{"compound": "bcc potassium", "system": "on the r2SCAN structure", "method": "RPA", "K0 [GPa]": 4, "expt.": "bulk modulus = 3.2 GPa (300 K)"}
{"compound": "zinc-blende indium phosphide", "space_group": "F-43m", "system": "on the r2SCAN+rVV10 structure", "method": "AFQMC, under hydrostatic pressure", "remark": "in a supercell of 8 atoms, carried to the infinite crystal by the RPA", "K0 [GPa]": 72, "expt.": "bulk modulus = 71 GPa (from measured elastic constants)"}
{"compound": "sylvanite AgAuTe4", "method": "vdW-DF2, Reuss's bound, as under hydrostatic pressure", "K0 [GPa]": 23, "expt.": "bulk modulus = 41.1 GPa (low-pressure monoclinic P2/c, single crystal, 300 K, high-pressure XRD)"}
{"compound": "Ta4AlC3", "space_group": "P63/mmc", "method": "SCAN", "K0 [GPa]": 254, "expt.": "bulk modulus = 261 GPa (powder, anvil cell compression)"}
{"compound": "rock-salt ytterbium arsenide", "method": "revTPSS", "K0 [GPa]": 63, "expt.": "bulk modulus = 85 GPa (295 K, synchrotron powder X-ray diffraction under pressure)"}
{"compound": "ferrite (iron)", "method": "revPBE+D3", "K0 [GPa]": 212, "expt.": "bulk modulus = 168 GPa (293 K)"}
{"compound": "spinel zinc gallate", "method": "revPBE", "K0 [GPa]": 159, "expt.": "bulk modulus = 233 GPa (spinel)"}
{"compound": "monoclinic CaSi2O5", "method": "r2SCAN, Reuss's bound at 300 K", "K0 [GPa]": 169, "expt.": "bulk modulus = 178.2 GPa (titanite structure, A2/a, isothermal, high-pressure phase, K' fixed at 4, high-pressure X-ray diffraction)"}
{"compound": "ZnAl2O4 spinel", "space_group": "Fd-3m", "method": "revPBE", "K0 [GPa]": 179, "expt.": "bulk modulus = 208.5 GPa (gahnite, adiabatic, Brillouin scattering)"}
{"compound": "dicalcium nitride", "space_group": "R-3m", "method": "HSEsol, Reuss's bound, as under hydrostatic pressure", "K0 [GPa]": 35, "expt.": "bulk modulus = 45 GPa (synchrotron powder XRD in a diamond-anvil cell at room temperature)"}
{"compound": "orthorhombic calcium stannate", "method": "PET-OMAD, Reuss's bound at 300 K, on a structure that the potential relaxed and DFT didn't", "K0 [GPa]": 145, "expt.": "bulk modulus = 167.2 GPa (powder, ultrasonic interferometry)"}
{"compound": "IrAs3", "space_group": "Im-3", "method": "PBEsol", "K0 [GPa]": 144, "expt.": "bulk modulus = 150 GPa (skutterudite)"}
{"compound": "lithium azide", "space_group": "C2/m", "method": "r2SCANh, Reuss's bound, as under hydrostatic pressure", "K0 [GPa]": 35, "expt.": "bulk modulus = 19.1 GPa (equation of state)"}
{"compound": "diopside (CaMgSi2O6)", "space_group": "C2/c", "method": "optB86b-vdW", "K0 [GPa]": 112, "expt.": "bulk modulus = 104.1 GPa (monoclinic clinopyroxene, single crystal, 300 K, single-crystal XRD in diamond anvil cell)"}
{"compound": "molybdenum borocarbide", "space_group": "Cmcm", "method": "r2SCAN", "K0 [GPa]": 333}
{"compound": "KTaO3", "space_group": "Pm-3m", "method": "vdW-DF2", "K0 [GPa]": 178, "expt.": "bulk modulus = 235 GPa (cubic perovskite, adiabatic)"}